| Compound | Space group | Case | Functional | Remark | Result | experiment |
|---|---|---|---|---|---|---|
| C₃O₈Si | C2 | - | N12 | - | mean electronic relative permittivity 2.664; long-wavelength refractive index (mean over directions) 1.632 | - |
| MgCu2SiS4 | Pmn21 | +1.5% biaxial strain in the (001) plane | r²SCAN+D4 | - | mean electronic relative permittivity 5.980; long-wavelength refractive index (mean over directions) 2.445 | - |
| C₄CuGaN₄ | P4̄3m | - | LDA | - | mean electronic relative permittivity 2.840; long-wavelength refractive index (mean over directions) 1.685; birefringence (extraordinary less ordinary index) 0.000 | - |
| Cd3ZnSe4 | R3m | on the lattice of Cd3ZnS4 | r²SCAN | - | mean electronic relative permittivity 6.435; long-wavelength refractive index (mean over directions) 2.537 | - |
| LuAlB2O6 | R-3 | - | r²SCAN+D3(BJ)-ATM | - | mean electronic relative permittivity 3.201; long-wavelength refractive index (mean over directions) 1.789; birefringence (extraordinary less ordinary index) -0.073 | - |
| I₅Li₂Rb₃ | Immm | - | r²SCAN+D3(BJ) | - | mean electronic relative permittivity 3.090; long-wavelength refractive index (mean over directions) 1.758 | - |
| Ag₂Cs₂S₄Ti | C222 | - | PBEsol | - | mean electronic relative permittivity 5.194; long-wavelength refractive index (mean over directions) 2.279 | - |
| Cl₃K₂Tl | Immm | - | AK13 | - | mean electronic relative permittivity 2.422; long-wavelength refractive index (mean over directions) 1.556 | - |
| NaSSeY | Cmmm | - | PBEsol | - | mean electronic relative permittivity 6.508; long-wavelength refractive index (mean over directions) 2.551 | - |
| O₁₆Sc₇Sr₄Y | Pm | - | r²SCAN+D3(BJ)-ATM | - | mean electronic relative permittivity 4.145; long-wavelength refractive index (mean over directions) 2.036 | - |
| BaO₁₀Si₂Sr₅ | Fmm2 | - | r²SCAN+D3(BJ) | - | mean electronic relative permittivity 3.319; long-wavelength refractive index (mean over directions) 1.822 | - |
| Mg₂N₄SiSn | I4̄2m | 8 GPa | AM05 | - | mean electronic relative permittivity 5.122; long-wavelength refractive index (mean over directions) 2.263; birefringence (extraordinary less ordinary index) -0.173 | - |
| zinc-blende beryllium selenide | - | - | PBEsol+D3(BJ) | - | mean electronic relative permittivity 6.165; long-wavelength refractive index (mean over directions) 2.483; birefringence (extraordinary less ordinary index) 0.000 | electronic permittivity = 6.1 |
| Cd6ZnS7 | R3m | - | PBEsol | doubtful | mean electronic relative permittivity 6.407; long-wavelength refractive index (mean over directions) 2.531 | - |
| Ba₄Br₅Sb | Immm | - | EV93 | - | mean electronic relative permittivity 3.926; long-wavelength refractive index (mean over directions) 1.981 | - |
| InAl4Sb5 | Cm | - | PBEsol | doubtful | mean electronic relative permittivity 12.80; long-wavelength refractive index (mean over directions) 3.577 | - |
| Ti2PtNiGe2 | R3m | -2% uniaxial strain along [0001] | PBEsol | doubtful | mean electronic relative permittivity 20.79; long-wavelength refractive index (mean over directions) 4.559 | - |
| F₄O₂Rb₂Te | C2/m | - | r²SCAN+D4 | - | mean electronic relative permittivity 2.345; long-wavelength refractive index (mean over directions) 1.531 | - |
| K₂SnSrTe₄ | I4̄2m | under uniaxial strain of -0.75% in the [100] direction | PBEsol | doubtful | mean electronic relative permittivity 7.445; long-wavelength refractive index (mean over directions) 2.729 | - |
| CdMgO₃Zn | P3̄m1 | uniaxial strain ∥ [0001]: -3%, transverse dimensions constant | PBEsol | doubtful | mean electronic relative permittivity 4.968; long-wavelength refractive index (mean over directions) 2.229 | - |
| Br₂Cl₂CsMgRb | I4mm | - | PBEsol | - | mean electronic relative permittivity 2.922; long-wavelength refractive index (mean over directions) 1.709; birefringence (extraordinary less ordinary index) -0.003 | - |
| GeO₉Si₃Sn | C2 | - | r²SCAN | - | mean electronic relative permittivity 3.362; long-wavelength refractive index (mean over directions) 1.833 | - |
| LiLa2CuO2Se2 | P-4m2 | - | AM05 | - | mean electronic relative permittivity 7.010; long-wavelength refractive index (mean over directions) 2.648; birefringence (extraordinary less ordinary index) -0.168 | - |
| Cl₂CuRb | C2/m | - | r²SCAN | - | mean electronic relative permittivity 2.143; long-wavelength refractive index (mean over directions) 1.464 | - |
| Cl₅FSrZn₂ | Cm | - | PBEsol | - | mean electronic relative permittivity 2.646; long-wavelength refractive index (mean over directions) 1.627 | - |
| indium sulfide (In₂S₃) | C2/m | biaxially strained by +1% in the (001) plane | PBEsol | doubtful | mean electronic relative permittivity 8.415; long-wavelength refractive index (mean over directions) 2.901 | In2S3 (β, I41/amd): electronic permittivity = 6.5 (300 K, n-type); In2S3 (γ, P-3m1): refractive index = 2.84 (300 K, Sb-doped) |
| strontium tellurate (SrTeO₄) | R3̄m | - | PBEsol+U | - | mean electronic relative permittivity 6.493; long-wavelength refractive index (mean over directions) 2.548 | - |
| Ga₂SeTe₂ | Cc | - | PBEsol | doubtful | mean electronic relative permittivity 9.923; long-wavelength refractive index (mean over directions) 3.150 | - |
| BaF₆Fr₂Sr | Fm3̄m | - | r²SCAN | - | mean electronic relative permittivity 2.257; long-wavelength refractive index (mean over directions) 1.502; birefringence (extraordinary less ordinary index) 0.000 | - |
| CsNaK4I6 | C2/m | - | PBEsol | - | mean electronic relative permittivity 3.034; long-wavelength refractive index (mean over directions) 1.742 | - |
| Al₂KO₄Rb | I4̄ | - | PBEsol | - | mean electronic relative permittivity 2.834; long-wavelength refractive index (mean over directions) 1.683; birefringence (extraordinary less ordinary index) -0.009 | - |
| Cu₂GaO₄Sc | P3̄m1 | (1,1) superlattice | PBEsol | - | mean electronic relative permittivity 6.064; lattice thermal conductivity across the c axis at 300 K 11.67 W/(m K); long-wavelength refractive index (mean over directions) 2.463 | - |